* KSe (Immm): HSE06 hybrid DFT theoretical band gap E_g 2.0 eV
* Be3N2 (P63/mmc): HSE06 hybrid DFT theoretical band gap E_g 4.7 eV; vs lab value: Be3N2 (Ia-3): band gap = 3.8 eV (film, ellipsometry)
* monoclinic Li₂LaBiTe₄ (lithium lanthanum bismuth telluride) (P2/m): HISS+SOC theoretical band gap E_g 1.2 eV
* CuInAl3GaO8 (R3m), -1.5% biaxial strain in the (0001) plane: M06 theoretical band gap E_g 2.4 eV
* monoclinic Sr₂Hf₃O₈ (strontium hafnium oxide) (C2/m): evGW@r2SCAN theoretical band gap E_g 7.1 eV
* CuPb2As3 (Cc), +3% biaxial strain in the (010) plane, other dimensions held: HSE06 hybrid DFT theoretical band gap E_g 0.0 eV
* monoclinic CoAsS₄ (C2/m): HSEsol theoretical band gap E_g 0.7 eV
* Pb2NiF6 (P-3): SCAN0 theoretical band gap E_g 6.8 eV
* Na2InGaS4 (I-4): HSE06 hybrid DFT theoretical band gap E_g 3.4 eV
* trigonal intermetallic Cr₂MoRh₉ (P3̄m1): PBEsol+DMFT theoretical band gap E_g 0.0 eV
* monoclinic RbAlTe₂ (rubidium aluminum telluride) (C2/c), on the lattice of CsAlTe2: LC-ωPBE theoretical band gap E_g 7.0 eV
* orthorhombic Ga₃AlAs₂Sb₂ (Pmm2), +1.6% biaxial strain in the (100) plane, other dimensions held: DFT-LDA theoretical band gap E_g 0.0 eV